| compound | symmetry | system | functional | remark | result | measured |
|---|---|---|---|---|---|---|
| GaBiO | R-3m, rhombohedral | - | AM05 | - | average DOS within approximately ±0.2 eV of the Fermi level 0.301 states/eV per atom | - |
| Ag2MnI6 | Fm-3m | - | r2SCAN | - | calculated band gap Eg 0.0 eV | - |
| CoPt5 | P4/mmm, tetragonal | - | PBEsol | - | ΔHf 0.0 eV/atom | - |
| Ga7AlTeSe7 | P3m1, trigonal | at 2 GPa | HSE06+D3 | - | volumetric strain -6.791 % | - |
| Ba2LiAg3Al4 | P-4m2, tetragonal | on the lattice of Ba2LiAg3Sn4 | r2SCAN | - | mean nearest-neighbour (NN) spacing 2.947 Å; mean first-shell distance at the Al site 2.793 Å | - |
| Cd3Hg3Se2Te4 | Cm, monoclinic | - | r2SCAN | - | ΔHf -0.4 eV/atom | - |
| In9SnBi2 | P4/mmm, tetragonal | +1% biaxial strain in the (001) plane, other dimensions held | r2SCAN-L | - | average DOS within approximately ±0.4 eV of the Fermi level 0.515 states/eV per atom | - |
| Mn2Fe3Co5 | P4/mmm, tetragonal | at 6 GPa | PBEsol | - | average DOS within approximately ±0.2 eV of the Fermi level 1.361 states/eV per atom; degree of spin polarisation around EF 28.01 %; largest atomic spin magnetic moment 1.950 μB | - |
| HgAl2Po4 | I-4, tetragonal | - | PBEsol | doubtful: the gap is so narrow that the bands may be inverted | electron effective mass 0.02 m_e | - |
| InAlTe2 | Cm | - | r2SCAN | - | ΔHf -0.4 eV/atom | - |
| KRuS3 | R-3m, rhombohedral | - | PBEsol | doubtful: the cells may differ in a second way, such as a distortion that only some of them made, so their differences needn't come from the stated change | optical reflectivity at a wavelength of 589 nm 35.30 %; optical extinction coefficient at a wavelength of 589 nm 1.800; refractive index at a wavelength of 193 nm 1.852; optical extinction coefficient at a wavelength of 193 nm 1.155 | - |
| Ta15Co | Cmmm | - | r2SCAN | - | atomic volume 18 Å³/atom | - |
| Ni2SiO4 | Fd-3m, cubic | - | PBEsol+U | - | largest atomic spin magnetic moment 1.671 μB | Ni2SiO4 (Pnma): ordered moment = 2.03 μB (for Ni, 2 K, neutron powder diffraction) |
| LaCrCl2F4 | I4/mmm, tetragonal | spins alternating (101) planes | r2SCAN+rVV10 | - | atomic volume 23 Å³/atom | - |
| K4HgP2 | R-3m, rhombohedral | - | GLLB-SC | doubtful | harmonic average of the effective mass of holes over crystal directions 3.149 m_e | - |
| Ba2ZnMoO6 | Fm-3m, cubic | - | PBEsol | doubtful | GH 63.24 GPa; Young's modulus E in the Hill approximation 165.2 GPa; elastic constant C11 198.8 GPa; elastic constant C12 113.6 GPa; VRH Poisson's ratio 0.306; isotropic aggregate VP 5.796 km s⁻¹ | - |
| Ti7Sn | I4/mmm, tetragonal | on the lattice of V7Sn | r2SCAN | - | average DOS within approximately ±0.2 eV of the Fermi level 1.025 states/eV per atom; GH 30.81 GPa; Young's modulus E in the Hill approximation 87.36 GPa; elastic constant C11 268.2 GPa; elastic constant C12 142.8 GPa; elastic constant C13 230.4 GPa | - |
| GeSb2Te4 | I-4m2, tetragonal | - | PBEsol | - | atomic volume 31 Å³/atom | - |
| Sc2NiB4 | Ibam, orthorhombic | - | PBEsol | - | atomic volume 12 Å³/atom | - |
| C2N2Te2 | P2_12_12_1, orthorhombic | at 4 GPa | GLLB-SC | - | calculated band gap Eg 2.9 eV | - |
| VRu3O8 | C2/m, monoclinic | at 5 GPa | PBEsol | - | average DOS within approximately ±0.4 eV of the Fermi level 0.601 states/eV per atom | - |
| Fe2PdNi5 | Pbam, orthorhombic | -1% biaxial strain in the (001) plane | PBEsol | - | maximum distance from Fe to its first-shell neighbors 2.577 Å; (001) out-of-plane strain 1.212 % | - |
| Hf2Ta2S5Se3 | P3m1 | - | LDA | doubtful: it includes the strain energy of another functional's geometry | ΔHf -1.3 eV/atom | - |
| NbMoCo3Al3 | Pmm2 | - | SevenNet-0 (machine-learned potential) | - | atomic volume 14 Å³/atom | - |